Relaxed structures from a DFT study of interstitial Cl in AlN (P63mc)

They can include metastable forms and reference structures, such as a clean host or a free molecule. Learned potentials proposed many of the starting structures, and made any amorphous part.

A periodic cell (Al32ClN32, charge +2, atomic moments summing to 0.7 μB), relaxed in r2SCAN with forces of up to 0.19 eV/Å left:
65
Lattice="7.7677 2.6908 -4.9791 -1.5535 8.0724 -4.9791 7.7677 2.6908 4.9791" pbc="T T T"
N 4.711 9.843 -8.069
N 7.715 9.843 -8.057
Al 6.195 8.929 -7.451
Al 3.113 7.169 -5.885
N 4.758 6.22 -5.684
N 3.111 9.005 -5.683
N 7.812 6.245 -5.585
N 6.213 8.933 -5.555
N 9.284 8.93 -5.406
N 10.888 11.707 -5.405
Al 7.803 4.463 -4.972
Al 6.278 7.142 -4.996
Al 9.349 7.106 -4.954
Al 4.651 9.821 -4.976
Al 10.872 9.864 -4.953
Al 12.5 12.564 -4.956
Al 7.717 9.884 -4.941
Cl 3.582 6.899 -3.708
N 4.757 4.391 -3.07
N 1.585 4.519 -3.056
N 7.801 4.462 -3.071
N 10.867 4.539 -3.075
N 6.341 7.137 -3.069
N 9.365 7.139 -3.088
N 12.476 7.118 -3.094
N 4.643 9.818 -3.06
N 7.718 9.88 -3.078
N 14.051 9.851 -3.093
N 10.898 9.852 -2.947
Al 9.214 8.909 -2.601
Al 12.565 8.886 -2.592
Al 10.871 11.781 -2.6
Al 6.308 3.507 -2.469
Al 3.133 3.602 -2.471
Al 9.35 3.568 -2.49
Al 7.881 6.234 -2.471
Al 10.899 6.313 -2.47
N 2.613 7.459 -2.536
Al 6.212 8.939 -2.473
Al 5.097 6.024 -2.315
Al 1.305 6.18 -2.289
Al 3.068 9.231 -2.287
N 9.29 8.944 -0.705
N 1.583 0.878 -0.569
N 3.135 3.575 -0.589
N 6.249 3.555 -0.578
N 9.343 3.574 -0.598
N 7.812 6.26 -0.58
N 10.901 6.294 -0.574
N 14.031 6.255 -0.604
N 6.237 8.946 -0.59
N 4.688 6.262 -0.536
Al 3.131 1.776 -0.008
Al 4.686 4.416 0.015
Al 7.795 4.466 0.004
Al 10.833 4.516 0.04
Al 12.486 7.133 -0.018
Al 6.287 7.184 0.017
Al 9.352 7.204 0.006
Al 7.792 9.849 -0.01
N 7.794 4.466 1.894
N 10.833 4.518 1.903
Al 6.274 3.562 2.484
Al 9.326 3.581 2.519
Al 7.816 6.235 2.482
